With GGA-PBEsol, we obtain for orthorhombic CrMnAs2 (space group Pmn21) a speed of sound (longitudinal, polycrystalline) of 6.059 km/s, a transverse elastic wave velocity in the polycrystal of 3.541 km/s and a Debye temperature derived from elastic moduli of 487.7 K.
With CHGNet 0.3.0 (machine-learned potential), we obtain for CrAl (space group Pm-3m) (remark: not the ground state) a speed of sound (longitudinal, polycrystalline) of 5.440 km/s, a transverse elastic wave velocity in the polycrystal of 1.960 km/s and a Debye temperature derived from elastic moduli of 278.3 K.
With GGA-PBEsol, we obtain for LuPt2Ni (space group P4/mmm) a speed of sound (longitudinal, polycrystalline) of 4.277 km/s, a transverse elastic wave velocity in the polycrystal of 2.284 km/s and a Debye temperature derived from elastic moduli of 305.3 K.
Calculations on full-Heusler TiFe2Ge (space group Fm-3m) with GGA-PBEsol yield a speed of sound (longitudinal, polycrystalline) of 7.152 km/s, a transverse elastic wave velocity in the polycrystal of 4.095 km/s and a Debye temperature derived from elastic moduli of 595.7 K.
Calculations on pyrite-type SiO2 with PET-OMat-S (machine-learned potential) yield a speed of sound (longitudinal, polycrystalline) of 11.54 km/s, a transverse elastic wave velocity in the polycrystal of 6.879 km/s and a Debye temperature derived from elastic moduli of 1156 K. In the lab, SiO2 (amorphous) shows a transverse speed of sound of 3764 m/s (293 K) and a Debye temperature of 499.3 K (298 K, from elastic constants, resonance). In the lab, SiO2 (amorphous, fused quartz) shows a longitudinal speed of sound of 5968 m/s, or 5.968 km/s.
Calculations on cubic LiVOsSn (space group F-43m) with PET-OMAD-S (machine-learned potential) yield a speed of sound (longitudinal, polycrystalline) of 4.662 km/s, a transverse elastic wave velocity in the polycrystal of 2.095 km/s and a Debye temperature derived from elastic moduli of 288.1 K.
With r²SCAN, we obtain for orthorhombic EuAg (space group Pnma) a speed of sound (longitudinal, polycrystalline) of 2.754 km/s, a transverse elastic wave velocity in the polycrystal of 1.435 km/s and a Debye temperature derived from elastic moduli of 155.9 K.
Calculations on tetragonal Fe2Ir2Co2GaSi (space group P-4m2) with GGA-PBEsol yield a speed of sound (longitudinal, polycrystalline) of 5.288 km/s, a transverse elastic wave velocity in the polycrystal of 2.520 km/s and a Debye temperature derived from elastic moduli of 366.7 K.
Calculations on cubic RhAl (space group P213) with r²SCAN yield a speed of sound (longitudinal, polycrystalline) of 6.341 km/s, a transverse elastic wave velocity in the polycrystal of 3.389 km/s and a Debye temperature derived from elastic moduli of 470.7 K.
Calculations on cubic V3Fe (space group Pm-3n) with PET-OMat-S (machine-learned potential) yield a speed of sound (longitudinal, polycrystalline) of 6.974 km/s, a transverse elastic wave velocity in the polycrystal of 3.600 km/s and a Debye temperature derived from elastic moduli of 516.7 K.
Calculations on orthorhombic B4AlP3As2 (space group Imm2) with GGA-PBEsol yield a speed of sound (longitudinal, polycrystalline) of 8.593 km/s, a transverse elastic wave velocity in the polycrystal of 5.322 km/s and a Debye temperature derived from elastic moduli of 725.3 K.
With PET-OMat-S (machine-learned potential), we obtain for cubic MoCu3Se4 (space group P-43m) a speed of sound (longitudinal, polycrystalline) of 3.266 km/s, a transverse elastic wave velocity in the polycrystal of 1.935 km/s and a Debye temperature derived from elastic moduli of 227.8 K.
With DFT-LDA, we obtain for cubic Mg2Ge a speed of sound (longitudinal, polycrystalline) of 6.013 km/s, a transverse elastic wave velocity in the polycrystal of 3.746 km/s and a Debye temperature derived from elastic moduli of 447.0 K. As measured, it has a Debye temperature of 492 K (from elastic constants measured by sound velocities at 80-300 K).
With MACE-MPA-0 (machine-learned potential), we obtain for L12 NbAl3 a speed of sound (longitudinal, polycrystalline) of 5.915 km/s, a transverse elastic wave velocity in the polycrystal of 2.735 km/s and a Debye temperature derived from elastic moduli of 364.7 K.
Calculations on hexagonal Fe3N (space group P-6m2) with GGA-PBEsol yield a speed of sound (longitudinal, polycrystalline) of 6.990 km/s, a transverse elastic wave velocity in the polycrystal of 3.822 km/s and a Debye temperature derived from elastic moduli of 609.4 K.
With r²SCAN, we obtain for orthorhombic FeRuPtAu5 (space group Pmm2) a speed of sound (longitudinal, polycrystalline) of 3.569 km/s, a transverse elastic wave velocity in the polycrystal of 1.408 km/s and a Debye temperature derived from elastic moduli of 187.5 K.